Formula; Symmetry; System; observed; Method; Calculated direct band gap [eV]
BaCaZr2O6 (barium calcium zirconium oxide); Cmcm; -; -; HSE06@PBE; 5.327
GaAl2PAs2; P3m1; under uniaxial strain of -0.5% in the [0001] direction; -; GW (G0W0@LDA); 1.982
ScInGa2O6 (scandium indium gallium oxide); R3; -; -; revPBE; 2.497
ordered Zr0.25Ti0.75O2; C222; under biaxial strain of +3% in the (010) plane, other dimensions fixed; -; HSE06; 3.482
rock-salt MgS; -; shear strain of +5.4% between the [001] and [110] directions; -; r2SCAN; 4.330
Tl2Na3Ag3Se4 (thallium sodium silver selenide); Cm; using the K2Na3Ag3Se4 cell parameters; -; PBE; 1.147
BN; P-6m2; under uniaxial strain of +1.5% in the [11-20] direction; BN (hexagonal (h-BN), P63/mmc): smallest direct gap 6.45 eV (film, doped, 300 K, photocurrent excitation spectroscopy); GLLB-SC; 7.483
CdZnSn2O6; R3; +1% biaxial strain in the (0001) plane, other dimensions held; -; PBE0@PBE; 3.322
ordered In0.25Ga0.75P; P3m1; -; -; WC; 0.827
Sr2SnS4 (strontium tin sulfide); Ama2; -; -; HSE06@PBE; 3.572
WO3; Pm-3m; +2.4% uniaxial strain along [111]; unstrained WO3 (P21/c): smallest direct gap 3.5 eV (direct optical gap, photoelectrochemical); LDA; 1.460
Al4P2AsSb; Cm; +3% uniaxial strain along [010]; -; PBE0@PBE; 2.286
CaAuAs (calcium gold arsenide); P6_3/mmc; -; -; PBE0; 0.493
TiSiO4; I-4; -; -; PBE; 4.213
Li2CdSnS4; Pmn21; +1.5% biaxial strain in the (010) plane; unstrained Li2CdSnS4 (orthorhombic, Pmn21): band gap 3.26 eV; HSE06@PBE; 2.865
In2VPO8; Amm2; under biaxial strain of +3.6% in the (001) plane, other dimensions fixed; -; HSEsol; 4.264
Na2NiO2 (sodium nickel oxide); Immm; -; -; LDA; 1.067
KBiTi2O6 (potassium bismuth titanium oxide); Fm-3m; using the KBiZr2O6 cell parameters; unstrained K0.5Bi0.5TiO3 (alloy, P4mm): optical gap 3.01 eV (ceramic, direct, UV-visible); HSEsol; 2.101
YInF6 (yttrium indium fluoride); P4/mmm; (110)-plane biaxial strain: -0.75%; -; r2SCAN; 5.865
BiSb3Se3Te3; R3m; +1.6% uniaxial strain along [100]; -; SCAN; 0.187
Mg2ZnTe3 (magnesium zinc telluride); I-4m2; -; -; HSE06@PBE; 2.627
ordered SnS0.5Se1.5; P3m1; (0001)-plane biaxial strain: +2%; -; HSE06@PBE; 1.157
ordered Mg0.75Zn0.25O; P2/m; -; -; HSE06; 4.505
Ga4Te2SeS; -; sheet; -; PBE0@PBE; 2.426
1T-HfSe2; P-3m1; -; smallest direct gap 2.02 eV (1T, reflectivity); B3LYP; 2.577
Mg2GeO2Se2; Cm; -; -; PBEsol; 0.699
Ge2SiN4; P21/m; +1.5% biaxial strain in the (001) plane; -; PBE0@PBE; 5.084
YPaO4 (yttrium protactinium oxide); I4_1/amd; -; -; HSE06; 4.703
GeTaNbO6; P42nm; -; -; HSE06@PBE; 2.100
ordered Sn0.25Si0.25Ge0.5; P-4m2; (001)-plane biaxial strain: -1%; -; PBE0; 1.166
Ta2O5; Pbam; -; Ta2O5 (Amm2): band gap 4.0 eV (powder, diffuse reflectance); HSE06@PBE; 4.764
Li7TaO6 (lithium tantalum oxide); R3; -1.5% strain along [0001], no Poisson relaxation; -; HSE06@PBE; 6.764